CrPCl, two-dimensional crystal, +1% in-plane uniaxial strain perpendicular to the shortest lattice vector | DFT (PBEsol) | highest spin moment of any atom: 2.143 μB | E_strain: 0.566 meV atom⁻¹ | σ2D (uniaxial, tensile positive): 0.511 N/m
PbCaHfSnO6 (F-43m) | DFT (PBE) | volume: 13.8 Å^3/atom
hcp Co (P63/mmc) | PET-OMat-S (machine-learned potential) | volume: 10.8 Å^3/atom [lab value: volume 11.08 Å³/atom (diffraction)]
HfW3O8 (P2/m) | hybrid DFT (HSE06) | computed band gap: 0.00 eV
Hf3Ge3N8 (R3) | DFT (PBEsol) | E_form: -0.77 eV/atom
GaAlCO (P63mc) | DFT (PBEsol) | E_form: -0.78 eV/atom
β-InSe, -0.8% equibiaxial strain in (0001) | r2SCAN+D4 | lowest zone-center optical phonon frequency (negative if imaginary): 15.60 cm-1
W2Mo2S7Se (Pm) | GFN1-xTB (tight binding) (remark: doubtful: it relaxed to a cell whose proportions differ from the given one's by over 8%) | computed smallest direct gap: 1.479 eV